PET-OMat-S (machine-learned potential) predicts that the Hf-Ru-Fe-Al compound HfRuFeAl in F-43m, no. 216 has a mean atomic volume of 14.6 Å³ per atom.

DFT-PBEsol predicts that the beryllium zinc sulfide BeZn2S3 in R3m, no. 160 has a mean atomic volume of 17.5 Å³ per atom.

DFT-r2SCAN gives the gold aluminum selenide AuAlSe2 in C2/m, no. 12 a mean atomic volume of 23.0 Å³ per atom.

Measurements on GaTeCl (Pnnm) find a volume of 28.80 Å³/atom (diffraction). rVV10 gives GaTeCl in P2_1/m, no. 11 a mean atomic volume of 30.0 Å³ per atom.

DFT-r2SCAN gives the Zr-Nb-Mo compound Zr2NbMo3 in R-3m, no. 166 a mean atomic volume of 18.7 Å³ per atom.

DFT-PBEsol predicts that TiAs in P-6m2 (-1% biaxial strain in the (0001) plane) has a mean atomic volume of 16.8 Å³ per atom.

DFT-PBEsol gives Ca2FeCo3Si2P2 in C2, no. 5 a mean atomic volume of 14.0 Å³ per atom.

In the lab, Bi (R-3m) shows a volume of 35.38 Å³/atom (diffraction). DFT-HSE06 predicts that rhombohedral Bi in R-3m has a mean atomic volume of 36.0 Å³ per atom.

PET-OMAD-S (machine-learned potential) predicts that the Ta-In compound Ta3In in P4/mmm, no. 123 ([001] axis strained uniaxially by +1.6%) has a mean atomic volume of 18.5 Å³ per atom.

GFN1-xTB (tight binding) gives ordered Ge0.7Si0.3 in R3m, no. 160 a mean atomic volume of 23.6 Å³ per atom.

In experiments on SiC (P3m1) at ambient pressure, the volume is 10.33 Å³/atom (diffraction). GFN1-xTB (tight binding) predicts that 15R-SiC in R3m (at 15 GPa) has a mean atomic volume of 10.6 Å³ per atom.

DFT (LDA) gives the gallium phosphide GaP2 in Pa-3, no. 205 a mean atomic volume of 17.0 Å³ per atom.

DFT-HSE06 predicts that K2ThCu2S4 in C2/m (at 3 GPa) has a mean atomic volume of 22.0 Å³ per atom.

MACE-MPA-0 (machine-learned potential) gives InGa2BP4 in Pm, no. 6 a mean atomic volume of 19.8 Å³ per atom.

DFT-r2SCAN predicts that ordered Sn0.25Ge0.75S0.5Se0.5 in R3m, no. 160 (-1% isotropic strain within the (0001) plane) (remark: doubtful: it relaxed to a cell whose proportions differ from the given one's by over 8%) has a mean atomic volume of 23.9 Å³ per atom.

DFT-HSE06 predicts that the La-Cd compound LaCd2 in P6/mmm, no. 191 has a mean atomic volume of 27.3 Å³ per atom.

PBE0 predicts that the cesium lead fluoride Cs2PbF6 in P-3m1, no. 164 (pressurized to 3 GPa) has a mean atomic volume of 18.6 Å³ per atom.

DFT (LDA) predicts that the Cu-Au-Bi-In compound CuAu2BiIn in P3m1, no. 156 has a mean atomic volume of 20.1 Å³ per atom.

DFT-PBEsol gives the Ni-Nb-Al compound NiNbAl2 in P4/mmm, no. 123 a mean atomic volume of 14.2 Å³ per atom.

r2SCAN+D3(BJ) predicts that BiSeCl in Cmc2_1, no. 36 has a mean atomic volume of 29.8 Å³ per atom.

PET-MAD-S 1.6 (machine-learned potential) predicts that RbKPdBrCl3 in Pm has a mean atomic volume of 31.8 Å³ per atom.

DFT-HSE06 gives the Ca-La-Co-Ni compound CaLa2CoNi in Pm, no. 6 a mean atomic volume of 26.2 Å³ per atom.

PET-OMat-S (machine-learned potential) gives the yttrium zinc germanide Y4ZnGe3 in P4/mmm, no. 123 a mean atomic volume of 22.7 Å³ per atom.

SevenNet-l3i5 (machine-learned potential) predicts that Ba2SiS4 in P21/m has a mean atomic volume of 28.4 Å³ per atom.